ordered InP₀.₅Sb₀.₅ (R3m, No. 160) | DFT-PBE | ΔHf: -0.12 eV per atom
ZrTaC₂ (R3̄m, No. 166) | MACE-MPA-0 (machine-learned potential) | ΔHf: -0.83 eV per atom
Ni₂Cu₃ (C2/m, No. 12), -3% strain along the [100] axis, no transverse cell relaxation | DFT (LDA) (remark: doubtful: the average over energy may be far from the value at the Fermi level itself, and can even change the other way) | average DOS within approximately ±0.2 eV of the Fermi level: 0.787 states/eV per atom
TiNiSi₄ (P2/c, No. 13) | MACE-MPA-0 (machine-learned potential) | volume per atom: 13.3 Å³/atom
HfWN2 (P4/mmm) | DFT-PBEsol (remark: doubtful) | ΔHf: -0.91 eV per atom
BaAl₂TiO₆ (P4/mmm, No. 123) | GW (G₀W₀@PBE) | calculated minimum direct band gap: 1.768 eV
KLaHf2O6 (Fm-3m), at 8 GPa | DFT-PBE | calculated E_gap: 2.93 eV
Ti₂Fe₄SnC (P4/mmm, No. 123), at 2.5 GPa | SevenNet-l3i5 (machine-learned potential) (remark: doubtful: it relaxed to a cell whose proportions differ from the given one's by over 8%; without LO-TO splitting) | highest phonon wavenumber at q = 0 (without LO–TO splitting): 302 cm-1
monoclinic cobalt diantimonide, +3% biaxial (001) strain at constant perpendicular cell length | DFT-PBE | calculated E_gap: 0.00 eV [experiment: unstrained CoSb2 (P21/c): band gap 0.17 eV (thermal gap)]
chalcopyrite In₀.₅Ga₀.₅P, (001)-plane biaxial strain: +1.5% | DFT-PBEsol | volume per atom: 22.9 Å³/atom
orthorhombic tridymite (silicon(IV) oxide) (C222₁, No. 20), +2% biaxial (001) strain at constant perpendicular cell length | HSE06@PBE | calculated E_gap: 7.21 eV [experiment: unstrained SiO2 (amorphous, fused silica): band gap 9.0 eV (298 K)]
CoCuGeSi (Pmc2₁, No. 26), uniaxial strain ε = -2.4% along [010] | DFT-PBEsol | cell parameter a: 3.452 Å | cell length b: 5.593 Å | c-axis lattice parameter: 5.305 Å | crystal density: 7.238 g/cc | average distance from each atom to its closest neighbor: 2.304 Å | shortest Ge–X distance (X in the first shell): 2.331 Å
Sn₂Cu₅Te₇ (C2, No. 5), uniaxial strain ε = -2% along [001] | DFT-PBEsol | cell parameter a: 13.53 Å | cell length b: 6.076 Å | c-axis lattice parameter: 9.331 Å | crystal density: 6.323 g/cc | average distance from each atom to its closest neighbor: 2.566 Å | shortest Cu–X distance (X in the first shell): 2.524 Å [experiment: Sn2Cu5Te7 (C2): a = 13.544, b = 6.044, c = 9.577 Å (powder X-ray diffraction, on the paper's own axes)]
NbWS₂Se₂, two-dimensional (2D) nanosheet, under an in-plane biaxial strain of +1.6% | revPBE | average DOS within approximately ±0.2 eV of the Fermi level: 0.476 states/eV per atom
KScHf₂O₆ (Amm2, No. 38), in the unit cell of KScTi₂O₆ | r²SCAN0 | calculated minimum direct band gap: 6.835 eV
Bi₂AlFeO₆ (R3, No. 146) | SevenNet-l3i5 (machine-learned potential) | Voigt–Reuss–Hill shear modulus: 56.96 GPa | Young's modulus (Voigt–Reuss–Hill average): 144.2 GPa | C11: 222.8 GPa | C12: 98.57 GPa | C13: 37.86 GPa | C33: 159.4 GPa
Li₃Ag₃Sn₂ (Pmm2, No. 25), (001)-plane biaxial strain: +2% | DFT-PBEsol | calculated E_gap: 0.00 eV
Si2CGe (P-4m2) | DFT-PBEsol | average DOS within approximately ±0.2 eV of the Fermi level: 0.131 states/eV per atom
lithium gallium disulfide (P3̄m1, No. 164), (0001)-plane biaxial strain: -3% | DFT-PBEsol | εzz (z normal to the (0001) plane): 1.258 %
diindium monoxide (Pn3̄m, No. 224) | DFT-PBEsol | volume per atom: 21.7 Å³/atom
CrNbS₄ (Cmmm, No. 65), ISPIN = 1 | DFT-r2SCAN | average DOS within approximately ±0.4 eV of the Fermi level: 0.772 states/eV per atom
Na₄HgSb₂ (R3̄m, No. 166) | WC | C13: 7.31 GPa | C33: 46.23 GPa | C44: 3.56 GPa | Hill-averaged Poisson ratio: 0.300 | vL (polycrystal): 2.831 km s⁻¹ | speed of sound (shear waves, polycrystal): 1.512 km s⁻¹
InGaAlN₃ (Cmc2₁, No. 36), at 2.5 GPa | DFT-PBEsol | me*: 0.18 m0
hexagonal lanthanum sesquioxide | DFT-r2SCAN | volume per atom: 16.4 Å³/atom [experiment: La2O3 (Ia-3): volume 18.62 Å³/atom (diffraction)]